Calculated properties

Calculations on orthorhombic Cu3O4 (#58) with r²SCAN yield a mean atomic volume of 11.2 A^3/atom.
With r²SCAN, we obtain for trigonal Cs2RbAu3 (#164) a mean atomic volume of 37.6 A^3/atom.
With r²SCAN, we obtain for rhombohedral Lu4Y2Os9Al3 (#166) a total magnetic moment per atom of 0.22 μB per atom.
Calculations on SiP2O7 (P63/m) with r2SCAN+rVV10 yield a total magnetic moment per atom of 0.00 μB per atom.
With GGA-PBE, we obtain for monoclinic NiMo2O7 (#4) a maximum local magnetic moment of 1.53 μB, a μ_0M of 0.00 T and a ferromagnetic stabilization energy relative to the lowest competing magnetic order of -8 meV per magnetic atom.
Calculations on monoclinic NiSnO2(OH)2 (#4) with DFT-LDA yield a formation energy from the elements of -1.43 eV/atom.
Calculations on tetragonal LiMn2BO4 (#121) with r²SCAN yield a mean atomic volume of 9.9 A^3/atom.
With r2SCAN+U, we obtain for triclinic Na3Fe6O10 (#1) a maximum local magnetic moment of 4.00 μB and a ferromagnetic stabilization energy relative to the lowest competing magnetic order of -24 meV per magnetic atom.
With r2SCAN+U, we obtain for triclinic K2Fe3U2O10 (#1) a mean atomic volume of 14.6 A^3/atom.
With HSE, we obtain for Mg2AsN3 (Cc) a calculated band gap of 3.58 eV.
Calculations on orthorhombic Ca4NH5 (#71) with r²SCAN yield a formation energy from the elements of -0.73 eV/atom.
With r²SCAN, we obtain for Gd2OsO7 (P-1) a maximum local magnetic moment of 6.84 μB, a μ_0M of 0.00 T and a ferromagnetic stabilization energy relative to the lowest competing magnetic order of -2 meV per magnetic atom.
Calculations on trigonal NaCo3S4 (#164) with r²SCAN yield a total magnetic moment per atom of 0.00 μB per atom.
With r²SCAN, we obtain for monoclinic PtIrF8 (#5) a maximum local magnetic moment of 0.43 μB, a μ_0M of 0.09 T and a ferromagnetic stabilization energy relative to the lowest competing magnetic order of 0.0 meV per magnetic atom.
With r2SCAN+U, we obtain for rhombohedral Mn3Fe2GeO8 (#160) a crystal density of 5.09 g/cm^3 and an energy relative to the most stable decomposition products of 44 meV per atom.
Calculations on Mg6Ni3Cu (R32) with r²SCAN yield a crystal density of 4.11 g/cm^3, an energy relative to the most stable decomposition products of 92 meV per atom, an energy of cohesion of 2.85 eV/atom and a total DOS at the Fermi energy of 0.55 per eV per atom.
With GGA-PBE, we obtain for rhombohedral Li5GdBi3 (#166) a maximum local magnetic moment of 6.94 μB, a μ_0M of 0.38 T, a Fermi-level spin polarization magnitude of 2 % and a ferromagnetic stabilization energy relative to the lowest competing magnetic order of 1 meV per magnetic atom.
With GGA-PBE, we obtain for hexagonal TaFeB (#189) a rigidity modulus of 169.7 GPa and a tensile modulus of 422 GPa.
Calculations on triclinic Tm4Nb2O11 (#2) with GGA-PBE yield a mean atomic volume of 12.3 A^3/atom.
Calculations on tetragonal Li2SnSiS4 (#121) with r²SCAN yield a crystal density of 3.01 g/cm^3, an energy relative to the most stable decomposition products of 31 meV per atom and an energy of cohesion of 3.86 eV/atom.
Calculations on cubic Ru3Sn7 (#229) with r²SCAN yield a mean atomic volume of 20.8 A^3/atom. In the lab, it shows a volume of 20.46 Å³/atom (293 K, diffraction).
Calculations on tetragonal UAsN (#129) with r2SCAN+rVV10 yield a mean atomic volume of 16.2 A^3/atom.
Calculations on RbP3O8 (P1) with r²SCAN yield an ε_elec from r2SCAN of 2.03.
With G0W0 from r2SCAN, we obtain for orthorhombic Bi2S11 (#31) (start: r²SCAN) a smallest direct energy gap from single-shot GW with r²SCAN orbitals and eigenvalues of 2.69 eV and a minimum direct gap minus fundamental gap from G0W0 on top of r2SCAN of 0.15 eV.
With r2SCAN+rVV10, we obtain for orthorhombic Ag2PdO2 (#71) a total magnetic moment per atom of 0.00 μB per atom.
Calculations on Ca3Co3Fe2O12 (Ia-3d) with r2SCAN+U yield a total magnetic moment per atom of 0.25 μB per atom.
Calculations on Y6Co2Sn (Immm) with r²SCAN yield a total magnetic moment per atom of 0.02 μB per atom.
Calculations on orthorhombic K2BaGeS4 (#36) with GGA-PBE yield a calculated minimum direct energy gap of 2.50 eV.
With r2SCAN+rVV10, we obtain for monoclinic Mn2PSe (#5) a maximum local magnetic moment of 3.89 μB, a μ_0M of 0.00 T, a Fermi-level spin polarization magnitude of 0.0 % and a ferromagnetic stabilization energy relative to the lowest competing magnetic order of -24 meV per magnetic atom.
Calculations on hexagonal Y2Co7B3 (#191) with r²SCAN (remark: the magnetic order is undecided) yield a total magnetic moment per atom of 0.47 μB per atom. In experiments on Y2Co7B3 (P6/mmm), the saturation moment per atom is 0.1767 μB (polycrystal, 4.2 K, magnetisation to 9 T).
Calculations on rhombohedral YZrI6 (#155) with HSE yield a calculated minimum direct energy gap of 1.69 eV.
With DFT-LDA, we obtain for monoclinic LiOH·H2O (#3) (compare: structure) a V_LDA of 6.14 A^3/atom and an E_form calculated within the LDA of -1.464 eV/atom. Experiment gives LiH3O2 (C2/m) a volume of 7.59 Å³/atom (diffraction). Experiment gives LiOH(H2O) (C2/m) a formation enthalpy of -188.77 kcal/mol (single crystal, 298 K).